Crystal, Symmetry, System, Theory, Remark, Result, measured
As2Sb2SeTe5, Pm, "+1% equibiaxial strain in (001), other strain components zero", PBE+D3(BJ), "doubtful: the k-points may have missed a band edge, or a crossing of bands", calculated band gap 0.17 eV, -
PtBaSi3, I4mm, -, r2SCAN meta-GGA, -, lowest optical phonon at the zone centre (negative if imaginary) 117.6 cm⁻¹, -
delta-WN, P-6m2, +1.2% equibiaxial strain in (0001), GGA-PBE, -, "density of states within about 0.2 eV of the Fermi level 0.519 states/eV per atom; mean Fermi velocity 6.909 10⁵ m/s; energy relative to the unstrained cell 5.364 meV/atom; mean in-plane stress, positive in tension 7.146 GPa", -
Au7Mo, Fm-3m, -, PET-OMat-S (machine-learned potential), -, volume 17.9 Å³/atom, -
BC8 Sn, -, -, DFT-LDA, -, density of states within about 0.2 eV of the Fermi level 0.305 states/eV per atom, -
alpha-AlF3, -, lattice fixed to that of GaF3, PET-OMat-S+D3(BJ) (machine-learned potential), -, shear modulus (Hill average) 62.47 GPa; Young's modulus (Hill average) 104.7 GPa; elastic constant C11 90.05 GPa; elastic constant C12 -48.67 GPa; elastic constant C13 12.29 GPa; elastic constant C33 160.6 GPa, -
Bi3Li2NaS6, C2/m, -, PBE+D4, -, mean electron mass 0.26 m_e, -
CoRuMoTi, Pmmm, -, TPSS, -, calculated band gap 0.00 eV, -
HfO2, Pca21, -, GGA-PBEsol, -, bulk modulus 222 GPa, "HfO2 (PbCl2 type, Pnma): bulk modulus = 340 GPa"
Cs2LiBiCl6, P4/mmm, -, GGA-PBEsol, -, energy of formation -1.59 eV/atom, -
Hg5SeTe4, I-4, -, Stillinger-Weber (force field), -, bulk modulus 44 GPa, -
RuLiN, P63mc, -, GGA-PBEsol, doubtful, mean electronic relative permittivity 21.02; long-wavelength refractive index (mean over directions) 4.585, -
ZrN, P63/mmc, started as P63/mmc, LAK, -, calculated band gap 0.00 eV, "ZrN (phase not stated): band gap = 0 eV (metallic, no gap)"
Cd7S2Se5, R-3m, -, MACE-MPA-0 (machine-learned potential), -, lowest optical phonon at the zone centre (negative if imaginary) 23.53 cm⁻¹, -
CrSe2, -, "2D slab, uniaxial ΔL/L0 = +4% along the in-plane direction orthogonal to a shortest lattice vector", GGA-PBE, -, mean distance to the nearest neighbour 2.488 Å; height between the outermost atoms 2.942 Å; shortest distance from Se to its first shell of neighbours 2.488 Å; longest distance from Se to its first shell of neighbours 2.521 Å; transverse strain in the plane -1.463 %, -
Re2YSiC, Cmcm, uniaxial strain ε = +0.75% along [100], PET-OMat-S (machine-learned potential), -, volume 15.8 Å³/atom, -
orthorhombic Sb2Se3, Pnma, "-2.25% equibiaxial strain in (100), other strain components zero", r2SCAN+D4, -, calculated smallest direct gap 1.059 eV, "unstrained Sb2Se3 (orthorhombic, Pnma): smallest direct gap = 1.17 eV (298 K)"
RhTe2, Pnnm, uniaxial strain ε = -0.5% along [010], GGA-PBEsol, -, volume 23.4 Å³/atom, unstrained RhTe2 (Pa-3): volume = 22.27 Å³/atom (diffraction)
NaBiTeSe, P3m1, P3m1 order with 17% unlike pairs, MACE-MPA-0 (machine-learned potential), -, energy relative to the P3m1 order with 33% unlike pairs 8.175 meV/atom, -
La2GaAlO6, C2/m, -1% biaxial strain in the (001) plane, SevenNet-0 (machine-learned potential), -, volume 11.5 Å³/atom, -
Nb3Ta2Ti3C4, P3m1, -, vdW-DF2, -, calculated band gap 0.00 eV, -
PtRu3, Imm2, -, GGA-PBEsol, -, calculated band gap 0.00 eV, -
TiKPBr2, P-6m2, -, PET-MAD-S 1.6 (machine-learned potential), -, lowest optical phonon at the zone centre (negative if imaginary) 77.65 cm⁻¹, -
AgCsO, I4/mmm, relaxed from I4/mmm, GGA-PBE, -, calculated band gap 1.46 eV, -